VTiO₄ in No. 109, -1% [100] uniaxial strain
functional: DFT (r2SCAN)
net moment: 0.2 μB/atom

UPTe in No. 139
functional: HSE03
net moment: 0.7 μB/atom
expt.: saturation moment per atom = 0.4567 μB (5 K, spontaneous moment from easy-axis magnetisation)

In₂MnS₂Se₂ in No. 5, 120° spiral magnetic order
functional: DFT (LDA)
net moment: 0.0 μB/atom

NiRu₂FeLa₂ in No. 12
functional: DFT-PBEsol
net moment: 0.4 μB/atom